Simulation summary

Mn2FePtNi2 (P4mm); MACE-MPA-0 (machine-learned potential) (remark: without LO-TO splitting); ω_max(Γ): 248 cm⁻¹
Ca4Nb2O9 (P63/m); PBEsol; formation energy from the elements: -3.06 eV atom⁻¹
Al2Ru (Fm-3m); MACE-MPA-0 (machine-learned potential); vL (polycrystal): 5.727 km/s; vt (polycrystal): 2.501 km/s; θD from elastic constants: 327.7 K; vs measured: Al2Ru (orthorhombic TiSi2 type, Fddd): Debye temperature = 520 K (ceramic, from elastic constants, ultrasonic pulse echo)
ordered PtSSe0.5Te0.5 (P1), Cm ordered phase, 54% dissimilar pairs; rev-vdW-DF2; N(E) within ~0.4 eV of EF: 0.289 states/eV per atom; total energy with respect to the Cm configuration with 46% unlike-atom pairs: -6.697 meV atom⁻¹
Ti4N3SO (Cm); PET-OMat-S (machine-learned potential); average volume per atom: 12.0 Å³ per atom
Ag2Lu (P6/mmm); PBEsol; formation energy from the elements: -0.23 eV atom⁻¹
indium antimonide (InSb) (Cmcm), (010)-plane biaxial strain: +1%, cell clamped out of plane; r2SCAN; N(E) within ~0.4 eV of EF: 0.387 states/eV per atom; E(ε) − E(0): 1.748 meV atom⁻¹; mean in-plane stress σ∥ (positive = tensile): 0.864 GPa
Al3As2In4P5 (R3m); CHGNet 0.3.0 (machine-learned potential); average volume per atom: 24.4 Å³ per atom
SrCdCu2As2 (P-3m1); r2SCAN; calculated energy gap: 0.00 eV
Al4As3In2P3 (P3m1), (0001)-plane biaxial strain: +1.5%, cell clamped out of plane; r2SCAN; conduction-band effective mass: 0.36 m_0
Ni2O8Ti3 (C2/m); r2SCAN; avg. NN distance at the Ni site (5 neighbors): 2.040 Å
MoZn6 (Fm-3m); SCAN+rVV10; average volume per atom: 15.5 Å³ per atom
CoFePb (P6_3/mmc); TPSS; net magnetization: 1.23 μ_B/atom
As2Mo2P (Amm2); MVS; N(E) within ~0.4 eV of EF: 0.244 states/eV per atom
Mg3HgZnSe5 (R3m); PET-MAD-S 1.6 (machine-learned potential); average volume per atom: 26.3 Å³ per atom
C6Cl2F4 (P2_1/c); r2SCAN+D3(BJ) (remark: doubtful); directional harmonic mean hole mass ⟨1/mh*⟩⁻¹: 4.733 m_0
Al6CuRu2 (Immm), cell parameters taken from Ag2CuAl6; HSE06; N(E) within ~0.2 eV of EF: 0.364 states/eV per atom
C2H2N2S2 (Pbca), at a pressure of 4.5 GPa; MVS (remark: doubtful: the cells may differ in a second way, such as a distortion that only some of them made, so their differences needn't come from the stated change); calculated smallest valence-to-conduction band gap at the same k-point: 3.017 eV
Ca2ZrPdO6 (Fm-3m); TASK (remark: doubtful); conduction-band effective mass: 0.36 m_0
gold(III) chloride (AuCl3) (P2_1/c); HSE06+D3; calculated smallest valence-to-conduction band gap at the same k-point: 2.710 eV
CaF6Mo (Fm-3m); vdW-DF-C09; N(E) within ~0.2 eV of EF: 0.936 states/eV per atom; spin polarisation of the electronic states near the Fermi level: 100 %; maximum local spin moment: 1.615 μB
AlFeH6K (P312); HSEsol (remark: doubtful); directional harmonic mean hole mass ⟨1/mh*⟩⁻¹: 9.100 m_0
Ag4CrNi3O8 (R-3m); PBE+U; cell parameter a: 6.038 Å; lattice parameter c: 17.04 Å
Hf2InP (P6_3/mmc), (0001) plane strained biaxially by -0.75%; PET-OMAD-S (machine-learned potential); E(ε) − E(0): 1.171 meV atom⁻¹; mean in-plane stress σ∥ (positive = tensile): -1.223 GPa
GeNi3PtSi (P-6m2); rSCAN; formation energy from the elements: -0.26 eV atom⁻¹
Mn3P4 (Immm); PBEsol; calculated energy gap: 0.00 eV
Cu2InNaSe4Ti (P-42m), cell parameters taken from Cu2AgInTiSe4; TPSS; conduction-band effective mass: 0.83 m_0
ordered Ba0.5Sr0.5LaNO (R3m), R3m ordered phase, 10% dissimilar pairs; r2SCAN; average volume per atom: 19.5 Å³ per atom
Zr2Au4Ga3 (C2/m); PBEsol (remark: doubtful: it relaxed to a cell whose proportions differ from the given one's by over 8%); average volume per atom: 17.8 Å³ per atom
CrSCl (Pmmn), +1% biaxial strain in the (001) plane; r2SCAN+rVV10 (remark: doubtful); conduction-band effective mass: 0.45 m_0
CoGeMg (P4/nmm), cell parameters taken from CoGaGe; PBEsol+DMFT; calculated energy gap: 0.00 eV
ScHf5N4 (C2/m); r2SCAN; N(E) within ~0.2 eV of EF: 0.377 states/eV per atom